B2 MnNi / PET-OMat-S (machine-learned potential) / cell volume per atom: 12.4 A^3/atom; vs measured: volume 13.23 Å³/atom (diffraction)
Fe2SSe (space group P4mm) / PBE (remark: doubtful: it includes the strain energy of another functional's geometry) / E<sub>form</sub>: -0.37 eV atom⁻¹
rhombohedral AsCdK<sub>4</sub>P (space group R3m, no. 160) / PBEsol / electron effective mass: 0.25 mₑ
tetragonal Hf<sub>3</sub>O<sub>8</sub>Zr (space group I-42m, no. 121), neutral Zr<sub>Hf</sub> defect (site 1 of 2), 24-atom cell, chemical potentials of the pure elements / MACE-MPA-0 (machine-learned potential) / energy of formation: 0.60 eV
hexagonal NbSe<sub>4</sub>W (space group P-6m2, no. 187), Ga<sub>W</sub> defect, 1-in-4 replacement / PBE+D3(BJ) / average DOS within approximately ±0.4 eV of the Fermi level: 0.638 states/eV per atom
Ba<sub>2</sub>GeSi, thin (010)-oriented layer, ≈8-Å-thick layer with the outermost Si substituted by As, indices in the ordered crystal's lattice basis / PBEsol / vacuum work function: 3.17 eV
C (space group I41/amd), N substituting for C, under -1% of biaxial strain in the (001) plane, 1 in 32 / PBEsol / substitution energy: 4.08 eV
tetragonal C<sub>2</sub>GeSi<sub>2</sub>Sn (1 0 0) (space group I-4m2, no. 119), 5.2 Å thick film / r²SCAN (remark: doubtful: the cells may differ in a second way, such as a distortion that only some of them made, so their differences needn't come from the stated change) / vacuum work function: 5.08 eV
Ti2Mo2CN (space group I-4m2), (100) surface, 4.2 Å film / RPBE (remark: doubtful: it includes the strain energy of another functional's geometry) / surface formation energy: 1.71 J/m^2
rhombohedral Br<sub>2</sub>Ni (space group R-3m, no. 166), 2D form, 2-layer slab / LDA / electron affinity χ: 5.64 eV
rhombohedral Bi<sub>2</sub>GeSe<sub>2</sub>Te<sub>2</sub> (space group R3m, no. 160), neutral V<sub>Bi</sub> defect (site 1 of 2), calculated in a cell of 28 atoms / rev-vdW-DF2 / average outward breathing displacement of the defect's nearest neighbours: -0.038 angstrom / maximum atomic displacement in the host lattice: 0.244 angstrom
monoclinic CrMoN<sub>6</sub>Ti<sub>4</sub> (space group C2/m, no. 12) / MACE-MPA-0 (machine-learned potential) / E<sub>form</sub>: -1.30 eV atom⁻¹
cubic BaGePt (space group P2<sub>1</sub>3, no. 198) / PBE / E<sub>form</sub>: -0.89 eV atom⁻¹
monoclinic BiSbSeTe<sub>2</sub> (space group Cm, no. 8) / HSE06@PBE / calculated band gap: 0.24 eV
orthorhombic NiGe (space group Pnma), (001) surface, 8.8 Å film / PBE / average DOS within approximately ±0.2 eV of the Fermi level: 0.506 states/eV per atom
orthorhombic Al<sub>2</sub>AsInP<sub>2</sub> (1 0 0) (space group Imm2, no. 44), 6.0 Å thick film / HSE06@PBE / calculated minimum direct band gap: 1.430 eV
orthorhombic Al<sub>2</sub>LiNaSe<sub>4</sub> (space group C222<sub>1</sub>, no. 20) / HSE06 / calculated widest band gap in the vicinity of the Fermi level: 3.692 eV / calculated highest occupied to lowest unoccupied eigenvalue gap: 3.692 eV
cubic BAs (space group F-43m), (110) surface, 20.4 Å film / LDA / calculated minimum direct band gap: 1.527 eV; vs measured: bulk BAs (zinc blende, F-43m): smallest direct gap 4.12 eV (300 K, spectroscopic ellipsometry)
orthorhombic GeO<sub>8</sub>SiZr<sub>2</sub> (space group Cmm2, no. 35), neutral V<sub>O</sub> defect (site 3 of 4), calculated in a cell of 24 atoms / HSE06@PBE / calculated widest band gap in the vicinity of the Fermi level: 3.747 eV / calculated highest occupied to lowest unoccupied eigenvalue gap: 3.747 eV
TaC, (110) film, about 8 Å thick, with Ti for the outermost Ta / PBEsol / average distance from each atom to its closest neighbor: 2.105 angstrom / thickness d from the bottommost to the topmost atom: 6.136 angstrom / first-neighbor distance from a substitutional site to the film's host atoms: 2.043 angstrom
monoclinic MoSe<sub>3</sub>TeW (space group C2/m, no. 12) / r²SCAN / m<sub>h</sub>* (harmonic average over directions): 1.088 mₑ
VCoSi (space group Pnma), (100) surface, 6.0 Å film / PBE / vacuum work function: 4.80 eV
trigonal CGe<sub>3</sub> (space group P3m1, no. 156) / LDA / E<sub>form</sub>: 0.58 eV atom⁻¹
trigonal AlGaNP (space group P3m1, no. 156) / PET-OMAD-S+D3(BJ) (machine-learned potential) / lowest q = 0 optical phonon frequency ν<sub>opt</sub> (minus sign if imaginary): 110.2 1/cm